Simulation summary

Compound  Symmetry  System  experiment  Method  Remark  Result
Hf7Ti2Ge2N8  P-6m2  -  -  r²SCAN  -  volumetric mass density 11.33 g cm⁻³; E_hull (compound itself excluded from the hull) 49 meV/atom; cohesive energy Ec 6.91 eV atom⁻¹; Fermi-level density of states 0.26 per eV per atom
MgAl2Te4  Pna21  -  -  HSE  -  calculated Eg^dir 2.48 eV; calculated band gap including spin-orbit coupling 2.25 eV
HfTaV2ReOs  Cm  -  -  r²SCAN  -  K0 249 GPa
Rb2Zn2ThSeS4  Cmcm  -  -  DD-r2SCANH with spin-orbit coupling  -  Eg^dir − Eg (DD-r2SCANH) 0.04 eV
Gd7Cu16HfO32  P1  -  -  r2SCAN+U  the magnetic order is undecided  maximum on-site magnetic moment 6.90 μB; net magnetization 1.10 T; energy advantage of parallel spin alignment over the best alternative arrangement 0.0 meV per magnetic atom
Sr2La2Mg2TaSbO12  P1  (011)-oriented surface  -  r²SCAN  -  surface formation energy 1.4 J/m^2
GaCl3  P21/c  (100)-oriented surface  -  band alignment (HSE06, as a correction to r2SCAN+rVV10)  about 0.5 eV less on a face of like energy  lower of the HSE06 electron and hole injection barriers from GaAs 0.67 eV; HSE06 CBO vs. GaAs at the lowest-energy facet 0.67 eV
MgCdAs4  P21/c  (110) surface  -  r²SCAN  -  ionization energy 4.4 eV
Mn4AlN5  R-3m  -  -  r²SCAN  -  E_f -0.7 eV atom⁻¹
CdAl12Sn5O24  P1  -  -  r2SCANh  -  E_f -2.6 eV atom⁻¹
TiSe5  Cmcm  -  -  r2SCAN+rVV10  -  modulus of rigidity (G) 16 GPa; elastic modulus 42 GPa
BaYHO2  P4/mmm  -  -  r²SCAN  -  volumetric mass density 5.25 g cm⁻³; E_hull (compound itself excluded from the hull) 107 meV/atom; cohesive energy Ec 5.43 eV atom⁻¹
NaZr2N2Cl2  R-3m  -  -  r²SCAN  -  K0 80 GPa
Ca2HfSiO6  P21/c  -  -  r²SCAN  -  K0 204 GPa
Hf2BN  R-3m  -  -  r²SCAN  -  volumetric mass density 12.79 g cm⁻³; E_hull (compound itself excluded from the hull) 38 meV/atom; cohesive energy Ec 7.29 eV atom⁻¹; Fermi-level density of states 0.24 per eV per atom
Sr3Si2As4  C2/c  -  -  r2SCAN+rVV10  -  volumetric mass density 4.27 g cm⁻³; E_hull (compound itself excluded from the hull) -55 meV/atom; cohesive energy Ec 4.08 eV atom⁻¹
Cu3VO4  C2/c  -  Cu3VO4 (I-42m): optical gap = 1.17 eV (roughly, at an unstated temperature, by diffuse reflectance, on a powder)  HSE  -  calculated VBM–CBM gap 2.0 eV
LiZr2Ta3N6  P63/mcm  -  -  r²SCAN  -  E_f -1.6 eV atom⁻¹
Zr5Zn4  Im-3m  -  -  r²SCAN  -  mean atomic volume 19 Å^3/atom
Li3Zn4SbS8  P-4  interstitial Cu  -  r²SCAN  -  M_tot(host cell + one Cu atom) − M_tot(host cell) 0.00 μB
FrBO2  Pnma  -  -  r2SCAN+rVV10  -  modulus of rigidity (G) 13 GPa; elastic modulus 35 GPa
LiCrSi2O6 pyroxene  P21/c  neutral O monovacancy, O-rich  -  r2SCAN+U  -  formation enthalpy 5.8 eV
pyrochlore Sc2Si2O7  -  ion: Cu, by: interstitial, directions: 1  -  a learned potential (on structures that it relaxed and DFT didn't)  -  MLIP migration barrier of interstitial Cu along the lowest-energy path 2.22 eV
Mg4Zn7O11  Cc  -  -  r²SCAN  -  calculated VBM–CBM gap 2.2 eV
OsW7O24  P1  -  -  HSE  -  mean atomic volume 14 Å^3/atom
Ba2LaYPd4  Pm  -  -  r²SCAN  -  modulus of rigidity (G) 17 GPa; elastic modulus 46 GPa
SrMg2Cl6  P-31m  -  -  HSE  -  calculated Eg^dir 6.87 eV
AgGa11O17  Cmcm  -  -  r²SCAN  -  mean atomic volume 12 Å^3/atom
BiAl(BO3)2  R-3  -  -  r²SCAN  -  ε_elec from r2SCAN 3.91
Ru2ZnAl2  I4mm  -  -  r²SCAN  -  mean atomic volume 13 Å^3/atom
RaAgBiTe3  Cmcm  -  -  r2SCAN+rVV10  -  K0 39 GPa
LaBi22MoAs8Se24  P1  -  -  r2SCAN+rVV10  -  E_f -0.3 eV atom⁻¹